Computed values

formula; space group; case; theory; remark; result; experiment
ordered Cd₀.₂₅Zn₀.₇₅O; P4̄m2, #115; -; HSE; -; calculated lowest direct bandgap 1.627 eV; Cd0.25Zn0.75O (alloy, P63mc): band gap = 2.46 eV (film, near-band-edge luminescence)
ordered Ca₀.₂₅Sr₀.₇₅S; P4/mmm, #123; -; LDA; -; elastic Debye temperature θ_D 369.1 K; -
Al1 Nb1 Ni1 Ru1; I4̄m2, #119; at p = 6 GPa; r²SCAN; without LO-TO splitting; highest Γ-point phonon frequency 355 cm^-1; -
HfTe; P63mc; -; MS-PBEl; -; relative energy vs. the P6̄m2 polymorph 531.6 meV per atom; -
Mo5 Ta4; P3̄m1, #164; -; GGA-PBEsol; -; mean atomic volume 16 Å3/atom; -
MnRuCoAl; F-43m; -; HSE; doubtful; incompressibility 131 GPa; -
Hg2 Ni1 Rh1; P4/mmm, #123; keeping the RhNiZn₂ lattice; GGA-PBEsol; -; "near-Fermi-level density of states (DOS, window half-width ≈ 0.2 eV) 0.274 states/eV per atom; Fermi-surface average of v_F 6.611 10⁵ m/s; largest local magnetic moment (spin contribution) 0.000 μB"; -
YVO4; I41/amd; -; TM; -; formation enthalpy -3.1 eV/atom; -